K2V9O19 [C2/m] by PBE+U → formation energy per atom -2.4 eV per atom
GeSi2O6 [C222] by LDA → calculated E_g^dir 4.551 eV
V2WN3 [P-62c] by rev-vdW-DF2 (remark: doubtful) → D(E) averaged from about 0.4 eV below to about 0.4 eV above E_F 0.372 states/eV per atom
copper peroxide [Fd-3m], (001) in-plane biaxial strain of +1% by SevenNet-l3i5 (machine-learned potential) → cell volume per atom 12 A^3/atom; vs measured: unstrained CuO2 (Fmmm): volume = 18.93 Å³/atom (diffraction)
In3GaN4 [P3m1], (10-10) in-plane biaxial strain of +3.6% by PBE → lattice parameter c 11.79 Å, mass density 6.218 g cm⁻³, average nearest-neighbor distance 2.119 Å, smallest first-neighbour distance of nitrogen 1.994 Å, longest N–X distance (X = first-shell neighbor) 2.260 Å, out-of-plane strain normal to (10-10) -2.721 %
GeSiCSn [R3m] by rev-vdW-DF2 → lattice parameter along the a axis 3.341 Å, lattice parameter c 45.57 Å, mass density 5.234 g cm⁻³, average nearest-neighbor distance 2.150 Å
delafossite silver aluminate [R-3m] by PET-OMat-S (machine-learned potential) → lowest ω_opt(Γ) (< 0 if imaginary) 104.5 cm⁻¹
Ta2O5 [Cmmm] by PET-OMAD-S (machine-learned potential) (remark: without LO-TO splitting) → highest Γ-point phonon frequency 828 cm⁻¹
Cd5ZnSSe5 [Pm], +2.4% axial strain in the [010] direction by PBE → longest Zn–X distance (X = first-shell neighbor) 2.528 Å, average transverse strain -0.796 %
LiFeAs [P4/nmm], +0.5% uniaxial strain along [001] by LAK → net magnetization 0.8 Bohr magnetons per atom
L11 PtAg [R-3m] by EAM (force field) → cell volume per atom 15 A^3/atom
NaNiInF6 [P321] by r²SCAN → net magnetization 0.2 Bohr magnetons per atom
Sc2AlN3 [R3] by PBE → harmonic mean of the directional hole effective masses 0.540 m_0, polycrystalline shear modulus in the Voigt-Reuss-Hill approximation 60.04 GPa, modulus of elasticity (Hill average) 158.0 GPa, elastic modulus C11 247.8 GPa, elastic modulus C12 158.7 GPa
BaSrScTaO6 [P4/nmm] by PBEsol → energy relative to the ordered F-43m structure -4.431 meV per atom
VMo3Se8 [Imm2] by LDA (remark: doubtful: it includes the strain energy of another functional's geometry) → formation energy per atom -0.7 eV per atom
cubic tin telluride by r²SCAN → polycrystalline longitudinal sound velocity 3.654 km s⁻¹, polycrystalline shear wave velocity 2.188 km s⁻¹, Debye temperature derived from elastic moduli 226.7 K; vs measured: longitudinal speed of sound = 3250 m/s (ultrasonic pulse echo), transverse speed of sound = 1838 m/s, or 1.838 km/s, Debye temperature = 150 K (rock salt, 300 K)
CoPd3Si4 [Pm] by MACE-MPA-0 (machine-learned potential) → cell volume per atom 14 A^3/atom
GeSi9 [R3m], (0001) in-plane biaxial strain of +1.5% by SevenNet-0 (machine-learned potential) → cell volume per atom 21 A^3/atom
TiSiC2 [P6_3mc] by LDA (remark: doubtful: it includes the strain energy of another functional's geometry) → formation energy per atom -0.1 eV per atom
GeBi4Te7 [P-3m1] by HSE06@PBE → calculated E_g^dir 0.661 eV; vs measured: band gap = 0.22 eV (0 K, intrinsic conductivity against temperature)
hexagonal-diamond germanium [P6_3/mmc], starting from the lonsdaleite prototype by Tersoff (force field) → bulk modulus B_0 76 GPa; vs measured: Ge (4-coordinated, Fd-3m): bulk modulus = 75 GPa
PbBi2Te4 [I-4m2], pressurized to 6 GPa by PBE → cell volume per atom 33 A^3/atom
FeAl2B6 [C2/m] by PBEsol → cell volume per atom 8 A^3/atom
LiAgAu2Br8 [P-1] by SevenNet-0+D3(BJ) (machine-learned potential) (remark: without LO-TO splitting) → highest Γ-point phonon frequency 234 cm⁻¹
VSe [P63/mmc] by PBE (remark: not the ground state) → net magnetization 1.1 Bohr magnetons per atom
KNiP3O9 [R3] by PBE → lattice parameter along the a axis 10.21 Å, lattice parameter c 7.092 Å, mass density 2.604 g cm⁻³, average nearest-neighbor distance 1.661 Å; vs measured: a = 10.076, c = 6.962 Å (diffraction)
TiRuO4 [Pmn2_1], -0.75% axial strain in the [001] direction by PBE (remark: doubtful) → D(E) averaged from about 0.4 eV below to about 0.4 eV above E_F 0.429 states/eV per atom, spin polarisation near the Fermi level -12.31 %
NbRh [P4/mmm] by r²SCAN → D(E) averaged from about 0.2 eV below to about 0.2 eV above E_F 0.789 states/eV per atom, average v_F 6.326 10⁵ m/s, polycrystalline shear modulus in the Voigt-Reuss-Hill approximation 82.27 GPa, modulus of elasticity (Hill average) 221.4 GPa, elastic modulus C11 386.3 GPa, elastic modulus C12 134.7 GPa
Sr2CuO2I2, isolated sheet, strained +0.5% along both in-plane axes by PBE → calculated bandgap 0.0 eV
Sb2Se2Te [R-3m], +2% biaxial strain in the (0001) plane by HSE06 → calculated E_g^dir 0.376 eV
LuYO3 [P3m1] by optB88-vdW → harmonic mean of the directional hole effective masses 0.879 m_0
Sn2WMoSe8 [Imm2], -1.2% axial strain in the [001] direction by PBEsol → D(E) averaged from about 0.4 eV below to about 0.4 eV above E_F 0.266 states/eV per atom